[GW (G0W0@PBEsol)] Ga2AlP3 (I-4m2), -1.6% biaxial strain in the (001) plane: theoretical bandgap = 2.15 eV
[GW (G0W0@PBE)] HfZrO₄ (P4̄m2), -1.5% biaxial strain in the (001) plane: theoretical bandgap = 6.00 eV
[LAK] Co₂Ni₂SiGe₃ (Pm): theoretical bandgap = 0.00 eV
[PBE] Sr₂RuNbO₆ (P4/mbm): theoretical bandgap = 0.00 eV
[PBEsol] Pb₃ZnSnS₅ (I4mm): theoretical bandgap = 0.27 eV
[PBE] Cs₂RbI₃ (I4/mmm), +3% uniaxial strain along [001]: theoretical bandgap = 3.71 eV
[PBE] SiGe (Ama2), -1% uniaxial strain along [010]: theoretical bandgap = 0.34 eV; vs experimental value: Si0.5Ge0.5 (alloy, amorphous): optical gap 1.45 eV (film, hydrogenated a-Si,Ge:H, about 50 at.% Ge, glow discharge, Tauc plot)
[GLLB-SC] PbGa₂O₄ (Cc), +1.5% biaxial strain in the (001) plane, other dimensions held: theoretical bandgap = 5.66 eV
[HSE06@PBE] InGaZnO₄ (R3m), +1.5% biaxial strain in the (0001) plane: theoretical bandgap = 2.78 eV; vs experimental value: unstrained InGaZnO4 (R-3m): band gap 3.27 eV (powder, optical gap)
[r2SCAN] CaGa2SnO6 (R-3), at 3 GPa: theoretical bandgap = 4.01 eV
[PBE0@PBE] Ga₄PAs₃ (Pmm2): theoretical bandgap = 2.33 eV; vs experimental value: Ga4PAs3 (alloy, F-43m): band gap 1.72 eV (film, photoluminescence)
[LDA] Sn₂BiBr (Amm2), at 1.5 GPa (remark: doubtful: it relaxed to a cell whose proportions differ from the given one's by over 8%): theoretical bandgap = 0.00 eV
[HSE06@PBE] Zn2GaAl3O8 (Cm), +1.5% biaxial strain in the (001) plane: theoretical bandgap = 3.89 eV
[PBEsol] Mg₂InAl₃O₈ (R3̄m), -1.5% biaxial strain in the (10-10) plane: theoretical bandgap = 3.56 eV
[r2SCAN] Mo₂SSe₂Te (P3m1): theoretical bandgap = 0.49 eV
[rVV10] TaSi₄C₃Ge₂ (P3m1), at 2 GPa: theoretical bandgap = 0.00 eV
[rVV10] CrMo3O12 (Pm), +1% uniaxial strain along [010] (remark: doubtful): theoretical bandgap = 1.03 eV
[GFN1-xTB (tight binding)] NbW3Se8 (Pmm2), +2.4% uniaxial strain along [100]: theoretical bandgap = 0.00 eV
[PW91] LiC (Immm), -2.4% biaxial strain in the (001) plane: theoretical bandgap = 3.08 eV
[SCAN] GeSi₉ (R3m): theoretical bandgap = 0.80 eV
[WC] CaCdNi₅Zn₅ (P3m1): theoretical bandgap = 0.00 eV
[GW (G0W0@PBEsol)] Zn₄S₃Se (P3m1), +1.5% biaxial strain in the (11-20) plane: theoretical bandgap = 2.43 eV
[PBEsol] sulfohalite (Na₆S₂O₈FCl): theoretical bandgap = 4.84 eV
[HSE06] TeBr₂ (P4₂/mnm), on the lattice of TeI2: theoretical bandgap = 1.14 eV
[PBE0] GaP: theoretical bandgap = 3.02 eV; vs experimental value: band gap 2.24 eV (p-type)
[PBEsol] SiO₂ (Pccn), +2% biaxial strain in the (100) plane: theoretical bandgap = 5.35 eV; vs experimental value: unstrained SiO2 (P3221): optical gap 9.65 eV (low-loss EELS onset)
[GW (G0W0@PBE)] γ-GaSe: theoretical bandgap = 1.74 eV; vs experimental value: band gap 2.1 eV (Photoluminescence)
[B3LYP] GeSc2Te4 (Cccm): theoretical bandgap = 1.43 eV
[LDA] Cu2InGaSe4 (I-4), +2% biaxial strain in the (001) plane, other dimensions held: theoretical bandgap = 0.00 eV
[r2SCAN] HgMnTe₂ (Cm): theoretical bandgap = 0.79 eV
[LAK] SnMoTe₄ (P6̄m2): theoretical bandgap = 0.00 eV
[PBE] CdTiO₃ (R3c), on the lattice of CdZrO3: theoretical bandgap = 2.34 eV; vs experimental value: unstrained CdTiO3 (Pnma): band gap 2.8 eV (powder, diffuse reflectance)